When Ca5Zr3F22 in P2_12_12 is calculated with an optimally tuned hybrid (PBE-based, with a spin-orbit correction), the offset of the lowest direct gap above the band gap, calculated with the optimally tuned hybrid is 0.00 eV.
When Sr4BiNTe in P4/nmm is calculated with r2SCAN+rVV10, the crystal density is 5.27 g/cm^3, the energy relative to competing phases is 32 meV atom⁻¹ and the cohesive energy is 3.85 eV/atom.
When lead borophosphate in P3_121 is calculated with r2SCANh, the calculated VBM–CBM gap is 5.9 eV.
We ran r2SCAN with independent particles and G0W0's gap, at 589 nm on Cd4BeS5 in I-4 and found that its double refraction at 589 nm (if that is longer than the direct-gap wavelength) is 0.009 and its refractive index n at 589 nm (below the direct band gap) is 2.36.
We ran Kwant, on bands from HSE06 with spin-orbit coupling on α-gallium oxide (remark: or less, for an indirect gap, without phonons) and found that its forward peak current density of the tunnel junction is -6 log₁₀ of A/cm² and its tunnel current density J_tun at a reverse voltage of 0.3 V is -6 log₁₀ of A/cm².
When the (0 0 1) face of LiYbSb in Pnma is calculated with r2SCAN+rVV10, the surface formation energy is 1.1 J m-2.
When the (1 1 1) face of Cu2ZnSiTeSe3 in Cm is calculated with r2SCAN meta-GGA, the surface formation energy is 0.4 J m-2.
When In4Se3S in P6_3mc is calculated with r2SCAN meta-GGA, the shear modulus G is 12 GPa and the tensile modulus is 30 GPa.
We ran r2SCAN+rVV10 on bct Sn in I4/mmm and found that its heat of formation is 0.2 eV/atom. Experiment gives Sn (I4/mmm) a formation enthalpy of -0.5 kcal/mol (II).
We ran DD-RSH-CAM with spin-orbit coupling on pyrite-type zinc diselenide in Pa-3 and found that its calculated VBM–CBM gap is 1.8 eV.
When Co2Ir in Cmcm is calculated with r2SCAN meta-GGA, the heat of formation is 0.1 eV/atom.
We ran r2SCAN meta-GGA on MgZn4S5 in P3m1 and found that its phonon thermal conductivity κph in the direction where it is highest, from the Boltzmann equation with r2SCAN at 300 K is 22.89 W/(m·K) and its r2SCAN isotope effect P = (κ_pure − κ_nat)/κ_nat on the lattice thermal conductivity at 300 K is 5.0 %.
When Lu2Si2O7 in C2/m is calculated with Boltzmann equation in r2SCAN, the off-diagonal share of the lattice thermal conductivity at 300 K from r2SCAN Boltzmann transport is 2.43 %, the anisotropy factor κ_lat(max)/κ_lat(min) at T = 300 K from the BTE with the r2SCAN meta-GGA is 1.59, the minimum principal component of κph(300 K) from the BTE at the r²SCAN level is 7.07 W/(m·K), the r2SCAN Boltzmann-equation mean phonon linewidth relative to frequency at 300 K is 1.64 % and the directionally averaged lattice contribution to the thermal conductivity at 300 K (DFT, r2SCAN) is 9.2 W/(m·K). Measurements on Lu2Si2O7 (C2/m) find a thermal conductivity of 4.4 W/(m K) (295 K).
We ran r2SCAN meta-GGA on hafnium digermanide in Cmcm and found that its transport spin polarization (negative if minority spins dominate) is 0.00 %, its lowest intraband plasma frequency over all polarization directions is 2.46 eV, its largest plasma energy ħω_p along any direction is 4.44 eV, its electron mean free path–resistivity product λρ_0 is 22.7 10⁻¹⁶ Ω m², its best-axis ρλ product is 16.7 10⁻¹⁶ Ω m² and its highest ρλ among the transport axes is 45.4 10⁻¹⁶ Ω m².
We ran r2SCAN meta-GGA on the (3 1 1) face of MgAl5O8 in F-43m (remark: perhaps lowered by a distortion) and found that its surface formation energy is 0.3 J m-2.
We ran DD-RSH-CAM with spin-orbit coupling on lanthanum fluoride in P6_3/mmc and found that its calculated VBM–CBM gap is 12.6 eV. Measurements on LaF3 (P-3c1) find a band gap of 9.7 eV.
We ran r2SCANh on TlTaO4 in P2/c and found that its calculated minimum direct band gap is 3.81 eV, its calculated energy gap including spin-orbit interaction is 3.57 eV, its crystal density is 9.79 g/cm^3 and its energy relative to competing phases is -33 meV atom⁻¹.
When HgC4F6 in P-1 is calculated with BSE on r2SCAN, the carbon K-edge XANES linear dichroic signal is 20.54 Mb and the redshift of the first carbon K-edge peak from the conduction band onset by the Bethe-Salpeter equation is 4.8 eV.
When MgVO3 in Cmcm is calculated with HSE06, on the structure from r2SCAN, of the electrons alone, at long wavelengths, the birefringence δ is 0.148 and the refractive index is 1.729.
We ran derived from Eliashberg theory (on r2SCAN's linear response, with PBEsol's spin-orbit correction) on TiTa3B8 in P6/mmm and found that its thermodynamic critical field μ₀H_c(T = 0 K) is 32 mT.
We ran HSE06 with spin-orbit coupling where it matters, at 300 K on BaAg2SiS4 in I222 and found that its n-type DOS effective mass md* at the HSE06 level is 0.29 m₀.
We ran r2SCAN meta-GGA on the (1 0 2) face of Ag2MgGeTe4 in I-42m and found that its surface formation energy is 0.3 J m-2.
We ran r2SCAN meta-GGA on Li4TiS4 in I-42m and found that its r2SCAN high-frequency relative permittivity is 3.91.
We ran r2SCAN+U with the gap of HSE06, with independent particles on Mg3Se4O10Cl2 in C2/m and found that its extinction coefficient κ of the film at a wavelength of 193 nm is 0.47 and its film n at 193 nm is 2.18.